Crystal	Symmetry	Case	experiment	Functional	Remark	Result
AgTmSe2	R-3m	-	-	SevenNet-l3i5 (machine-learned potential)	doubtful: it relaxed to a cell whose proportions differ from the given one's by over 8%	ΔHf -1.16 eV/atom
Sb2S3	R-3c	pressure: 1 GPa	Sb2S3 (stibnite, Pnma) at ambient pressure: band gap = 1.72 eV	DFT (PBEsol)	doubtful: it relaxed to a cell whose proportions differ from the given one's by over 8%	computed energy band gap 0.48 eV
Cu-Cd compound Cu7Cd	Fm-3m	[001] axis strained by +1.5%, remaining dimensions unchanged	-	GFN1-xTB (tight binding)	-	strain energy per atom 0.604 meV atom⁻¹; tension-positive uniaxial stress 0.908 GPa
potassium bromide (KBr3)	R-3m	-	-	r2SCAN meta-GGA	-	computed energy band gap 2.26 eV
Ir-Co-Pt compound IrCo6Pt5	Cmmm	-	-	r2SCAN+rVV10	-	density of states within about 0.4 eV of the Fermi energy 0.838 states/eV per atom; spin polarization near the Fermi level -57.48 %; maximum spin magnetic moment on a single atom 2.194 μB
WRuNi2Ge2	P4mm	-	-	PET-OMat-S (machine-learned potential)	-	Hill shear modulus 38.63 GPa; Young's modulus (Voigt–Reuss–Hill average) 109.0 GPa; elastic stiffness c11 215.0 GPa; elastic stiffness c12 205.2 GPa; elastic stiffness c13 171.8 GPa; elastic stiffness c33 310.6 GPa
rubidium potassium copper antimonide (RbK2Cu3Sb2)	R-3m	-	-	PET-MAD-S 1.6 (machine-learned potential)	-	bulk modulus B0 21 GPa
zirconium oxide (Zr3O)	P-31c	-	-	DFT (PBEsol)	-	density of states within about 0.4 eV of the Fermi energy 0.581 states/eV per atom
Tl3GaAlSb5	Imm2	-0.8% biaxial strain in the (010) plane	-	PET-OMat-S (machine-learned potential)	-	volume per atom 34.9 A^3/atom
zirconium ruthenium silicide (ZrRu5Si4)	P4/mmm	-	-	MACE-MPA-0 (machine-learned potential)	-	elastic stiffness c44 62.95 GPa; Poisson's ratio (Voigt–Reuss–Hill average) 0.339; polycrystalline P-wave velocity 6.622 km/s; vt (polycrystal) 3.265 km/s; Debye temperature from elastic constants 457.1 K
sodium gallium telluride (NaGaTe2)	P-4m2	-0.5% isotropic strain within the (001) plane	-	DFT (PBEsol)	-	median energy of optical transitions 4.075 eV; strain energy per atom 0.339 meV atom⁻¹; mean in-plane normal stress in the tension-positive convention -0.248 GPa
La2Si2O7	C2/m	-	La2Si2O7 (P-1): volume = 13.17 Å³/atom (diffraction)	MACE-MPA-0 (machine-learned potential)	-	volume per atom 15.0 A^3/atom
ZnV2O4	I41/amd	+3% biaxial strain in the (100) plane	unstrained ZnV2O4 (I41/amd): ordered moment = 0.65 μB (for V, 1.8 K, neutron powder diffraction)	r2SCAN meta-GGA	-	density of states within about 0.4 eV of the Fermi energy 0.418 states/eV per atom; maximum spin magnetic moment on a single atom 1.776 μB
scandium platinum telluride (Sc6PtTe2)	P-62m	-	-	DFT-LDA	doubtful: it includes the strain energy of another functional's geometry	ΔHf -0.93 eV/atom
InAl5N5Sb	P3m1	-	-	r2SCAN+rVV10	-	density of states within about 0.4 eV of the Fermi energy 0.084 states/eV per atom
Ba-Ag-Au-In compound Ba2AgAuIn	Pmmn	-	-	DFT (PBEsol)	-	density of states within about 0.4 eV of the Fermi energy 0.606 states/eV per atom; energy per atom referenced to the Pmmm atomic arrangement -4.236 meV atom⁻¹
Ba2CuSi2O7	P-421m	-	-	HSE06 hybrid DFT	-	maximum spin magnetic moment on a single atom 0.783 μB
calcium nickel silver antimonide (Ca2Ni4AgSb3)	P-4m2	in the Ca2Pd4AgSb3 lattice	-	HISS+SOC	-	computed energy band gap 0.00 eV
Cs2Ca2H2Cl3F	Cmcm	-	-	r2SCAN+SOC	doubtful	harmonic mean of the directional hole effective masses 1.679 mₑ
AgGaSe2O8	C2/m	-	-	MACE-MPA-0 (machine-learned potential)	-	ΔHf -0.96 eV/atom
scandium silver copper fluoride (ScAgCu2F8)	I-4	(001) plane strained biaxially by +3.6%, remaining dimensions unchanged	-	DFT (PBEsol)	-	maximum spin magnetic moment on a single atom 0.681 μB; strain energy per atom 23.51 meV atom⁻¹; mean in-plane normal stress in the tension-positive convention 7.949 GPa
Zr-Rh-Co-Ni compound Zr2Rh4CoNi	Cmmm	-	-	r2SCAN meta-GGA	-	volume per atom 14.4 A^3/atom
Ga3AlBAs5	R3m	-	-	DFT (PBEsol)	doubtful: the gap is so narrow that the bands may be crossed or inverted	computed energy band gap 0.04 eV
C18H14O2S2	P-1	pressure: 2 GPa	-	HSE06+D3(BJ)	-	computed energy band gap 1.30 eV
MgZn2HgSe4	I-4	-	-	r2SCAN meta-GGA	-	effective mass of electrons 0.12 mₑ
Au2CuZn	P4/mmm	-	-	GAM	-	volume per atom 16.2 A^3/atom
copper aluminum sulfide (CuAlS2)	Pmn2_1	-	-	WC	-	ΔHf -0.77 eV/atom
B2O3-I	-	-1.5% [0001] uniaxial strain	unstrained B2O3 (P3121): volume = 9.05 Å³/atom (diffraction)	r2SCAN meta-GGA	-	volume per atom 9.0 A^3/atom
nickel germanide (Ni2Ge)	P-62m	-	-	r2SCAN meta-GGA	-	volume per atom 11.7 A^3/atom
Ta3Mo5	Imm2	-	-	PET-OMat-S (machine-learned potential)	without LO-TO splitting	maximum zone-center phonon frequency (no LO-TO splitting) 239 1/cm
rutile-type PdF2	-	initial structure: rutile	formation enthalpy = -495 kJ/mol (at 298 K, by solution calorimetry)	rSCAN	-	ΔHf -1.27 eV/atom
SrAsH	R3m	+1.5% biaxial strain in the (0001) plane, other dimensions held	-	HSE06 hybrid DFT	-	effective mass of electrons 0.38 mₑ